[r²SCAN+U+rVV10] monoclinic Ni(NO3)2·2H2O in P21/c: crystallographic density Dx = 2.68 g/cc, E_compound − E_competing phases = -7 meV per atom
[AFQMC on cohesion (against r²SCAN)] K2Ti2O5 in C2/m: ΔE_coh (AFQMC − DFT) = -0.14 eV per atom
[DFT (r2SCAN)] A15 Ti3Ir, (211)-oriented surface: WF = 3.75 eV
[DFT (r2SCAN)] orthorhombic Li5InCl8 in Cmmm: B0 = 25 GPa
[hybrid DFT (HSE06)] orthorhombic K2ZnTe2 in Ibam: calculated minimum direct band gap = 3.09 eV; vs measured: band gap 3.0 eV (powder, optical)
[DFT (r2SCAN)] cubic Cs2CoF6 (cesium hexafluorocobaltate(IV)) in Fm-3m, (111)-oriented surface, no spin: WF = 6.73 eV
[r²SCAN+rVV10] rhombohedral CsYTe3O8 in R-3: B0 = 45 GPa
[r²SCAN+rVV10] cubic Ca6MoO8 in Fm-3m: crystallographic density Dx = 3.67 g/cc, E_compound − E_competing phases = 43 meV per atom, cohesive energy of the solid = 5.85 eV per atom